Computed values

Formula; Symmetry; System; Theory; Remark; Cell volume per atom [Å³ per atom]; measured
MgPb3SnS5; R3m; -; PBEsol; -; 23.7; -
tetragonal ZnSe (zinc selenide); I4/m; -; HSE12; -; 27.4; ZnSe (F-43m): volume = 22.76 Å³/atom (diffraction)
tetragonal RbKLi2Se2 (rubidium potassium lithium selenide); P4mm; (110) biaxial strain, ε = -1.5%; PBEsol+D3(BJ); -; 22.9; -
monoclinic HfZrNiS4 (hafnium zirconium nickel sulfide); Cm; -; AM05+U; -; 18.2; -
Sr2MgS3; P-3m1; -; PBEsol; -; 23.3; -
Ni2S; Cmcm; -; r2SCAN+rVV10; -; 14.0; -
Cu3Au-type MgPt3; -; -; HISS+SOC; -; 14.8; MgPt3 (P4/mmm): volume = 14.00 Å³/atom (diffraction)
CsAg2ScP2O8; P-3m1; -; HSE06; -; 14.0; -
cubic Y3InN (yttrium indium nitride); Pm-3m; (001) biaxial strain, ε = +0.75%; r2SCAN+SOC; -; 22.5; -
trigonal Cd5HgZn2Se8 (cadmium mercury zinc selenide); P3m1; -; Stillinger-Weber (force field); -; 26.4; -
GaS; R-3m; -3% uniaxial strain along [11-20]; r2SCAN+D3(BJ); -; 21.1; unstrained GaS (P63/mmc): volume = 21.57 Å³/atom (diffraction)
rhombohedral As4HgIn4S; R3m; -; SevenNet-l3i5+D3(BJ) (machine-learned potential); -; 28.2; -
monoclinic Al5AsGaP5; Cm; (001) biaxial strain, ε = +1%; PET-OMAD-S (machine-learned potential); -; 21.1; -
monoclinic CaSn2Ge2 (calcium tin germanide); C2/m; -; PET-MAD-S 1.6 (machine-learned potential); doubtful: it relaxed to a cell whose proportions differ from the given one's by over 8%; 26.4; -
rhombohedral Ge5Si3; R3m; -1.2% uniaxial deformation along [11-20]; HSE06; -; 21.6; -
orthorhombic Ca2MgS3 (calcium magnesium sulfide); Immm; -; r2SCAN; -; 21.3; -
tetragonal ClGaH; I4/mmm; -; PET-MAD-S 1.6 (machine-learned potential); -; 24.7; -
Al2In3Ga3N8; P3m1; -; Hartree-Fock; -; 12.7; -
monoclinic Br2HK; C2/c; -; PBEsol; -; 30.6; -
trigonal YAlSi2 (yttrium aluminum silicide); P-3m1; -; SevenNet-l3i5 (machine-learned potential); -; 19.9; -
orthorhombic BaHgSe2 (barium mercury selenide); Amm2; -1% uniaxial deformation along [100]; r2SCAN; -; 31.7; unstrained BaHgSe2 (Pmc21): volume = 30.76 Å³/atom (153 K, diffraction)
AgCuF6; R-3; +1.2% biaxial strain in the (11-20) plane; SevenNet-0 (machine-learned potential); -; 15.0; -
monoclinic Mg2S2SeTe2Zn3; Cm; -; PBEsol+D3(BJ); -; 24.4; -
MgH2CdO2Cl2; P3m1; -; mBEEF; -; 14.7; -